Task: estimate the r²SCAN result for MgHgSeTe (R3m).
Answer: average volume per atom 31 Å3/atom

Task: estimate the PBE result for NaCl-type SnSe.
Answer: average volume per atom 28 Å3/atom
Experiment gives it a volume of 27.27 Å³/atom (diffraction).

Q: What does LDA give for a freestanding sheet of orthorhombic GeSe (1L)?
A: The electron affinity χ is 3.7 eV.
Measurements on GeSe (Pnma) find an electron affinity of 4.27 eV (ionisation energy less the band gap).

Q: What does PBE give for a substitutional Hg impurity at the Al site (site 1 of 3) in InAlN2 (P3m1, trigonal) (substituted fraction x = 1/9)?
A: The lattice parameter a is 3.376 angstrom, the c lattice constant is 16.55 angstrom, the mean dopant–neighbour distance over the 4 closest atoms is 2.347 angstrom and the relative variation of the volume per atom is 2.591 %.

Task: estimate the PET-OMAD-S (machine-learned potential) result for In2AlGaS6 (P1, triclinic).
Answer: average volume per atom 24 Å3/atom

Task: estimate the PBEsol+D3 result for the InGaSb2 (11-20) surface (P3m1, trigonal) (4.5 Å slab).
Answer: E_surf 0.5 J m-2

Q: What does PBEsol give for Hf2TiC3 (Immm, orthorhombic)?
A: The lattice parameter a is 3.194 angstrom, the cell parameter along the b axis is 4.524 angstrom, the c lattice constant is 9.569 angstrom, the density ρ is 10.59 g/cm^3, the average nearest-neighbor distance is 2.236 angstrom and the minimum distance between any two atoms is 2.219 angstrom.

Task: estimate the PBEsol result for the BaFe2PAs (100) surface (I4mm, tetragonal) (5.8 Å slab) (remark: doubtful).
Answer: E_surf 1.6 J m-2

Q: What does LDA give for the CaMoO4 (001) surface (I4_1/a, tetragonal) (11.1 Å slab)?
A: The average nearest-neighbor distance is 1.860 angstrom, the separation of the film's two opposite outermost atomic planes is 10.09 angstrom and the minimum distance between any two atoms is 1.741 angstrom.

Task: estimate the PBE result for the (001) surface of rock-salt TiN (Fm-3m) (8.5 Å film).
Answer: E_surf 1.3 J m-2

Q: What does PBE give for polydymite (Ni3S4)?
A: The lattice parameter a is 9.457 angstrom.
Experimentally, it has a = 9.5 Å (spinel).

Task: estimate the PW91 result for the (100) surface of In3PAs2 (Imm2) (8.5 Å film) (remark: doubtful: it includes the strain energy of another functional's geometry).
Answer: E_surf 0.5 J m-2